| formula | space group | lab value | functional | result |
|---|---|---|---|---|
| C | Fd-3m | Poisson's ratio 0.07 (diamond, CVD), Knoop hardness 7000 kgf/mm² (diamond, 298 K), longitudinal speed of sound 18200 m/s (diamond, natural diamond), transverse speed of sound 12.35 km/s (295 K, Voigt-Reuss-Hill average of measured elastic constants), Debye temperature 1860 K (diamond, approximate) | GGA-PBEsol | Poisson's ratio (Voigt–Reuss–Hill average) 0.077; calculated Vickers hardness (empirical relation) 79.82 GPa; v_L (polycrystal) 18.02 km s⁻¹; polycrystalline transverse sound velocity 12.20 km s⁻¹; Debye temperature (elastic) 2229 K |
| cubic Cs2ReCl6 | Fm-3m | - | r²SCAN | Poisson's ratio (Voigt–Reuss–Hill average) 0.270; v_L (polycrystal) 2.402 km s⁻¹; polycrystalline transverse sound velocity 1.349 km s⁻¹; Debye temperature (elastic) 142.5 K |